DFT results

- L12 MnNi3, +1% (111) biaxial strain: WC calculated electronic band gap 0.00 eV; vs observed: unstrained MnNi3 (ordered fcc, Pm-3m): band gap 0 eV (metallic, no gap)
- monoclinic AsBi3SeTe5 in Cm: PET-OMAD-S (machine-learned potential) mean atomic volume 30.9 Å3/atom
- orthorhombic NbO4Sb in Cmmm: PBEsol formation energy from the elements -1.98 eV atom⁻¹
- trigonal titanium(IV) oxide (TiO2) in P3121: MACE-MPA-0+D3(BJ) (machine-learned potential) Hill-averaged shear modulus G_H 11.22 GPa, Young's modulus (Voigt–Reuss–Hill average) 26.37 GPa, second-order elastic constant C11 35.73 GPa, second-order elastic constant C12 6.62 GPa, second-order elastic constant C13 1.20 GPa, second-order elastic constant C33 32.95 GPa; vs observed: TiO2 (phase not stated): shear modulus 111.5 GPa (ceramic, pore-free); TiO2 (rutile, P42/mnm): Young's modulus 284.2 GPa (polycrystal, 298 K)
- monoclinic CSi4 in Cm, +1% (0001) biaxial strain: PBEsol DOS near E_F (about ±0.2 eV) 0.127 states/eV per atom, elastic strain energy 1.620 meV per atom, average of the two in-plane principal stresses (tension taken as positive) 1.803 GPa
- tetragonal CdGeTe4Tl2 in I-42m: PBE (remark: doubtful: it includes the strain energy of another functional's geometry) formation energy from the elements -0.24 eV atom⁻¹
- hexagonal diamond elemental silicon in P63/mmc, -0.5% (10-10) biaxial strain: PET-OMAD-S (machine-learned potential) (remark: without LO-TO splitting) top zone-centre optical mode 503 cm-1; vs observed: unstrained Si (4-layer polytype, P63/mmc): highest zone-centre phonon 516 cm⁻¹ (powder, Raman at room temperature)
- hexagonal Al5Mo in P6322, [0001] axis strained uniaxially by -1%: r2SCAN mean lateral strain ε_lat 0.191 %
- cubic vanadium(IV) oxide (VO2) in Fm-3m, 6 GPa: optB88-vdW magnetic moment 0.33 μB per atom
- monoclinic LuO9Ta3 in P21/m, -2.25% (100) biaxial strain: PBEsol elastic strain energy 12.69 meV per atom, average of the two in-plane principal stresses (tension taken as positive) -7.322 GPa
- tetragonal ordered Sn0.75Ge0.25Se in I4/mmm: mBJ calculated electronic band gap 0.00 eV
- PbGeO3 in Cmcm: MACE-MPA-0+D3(BJ) (machine-learned potential) mean atomic volume 12.5 Å3/atom; vs observed: PbGeO3 (R-3): volume 17.08 Å³/atom (293 K, diffraction)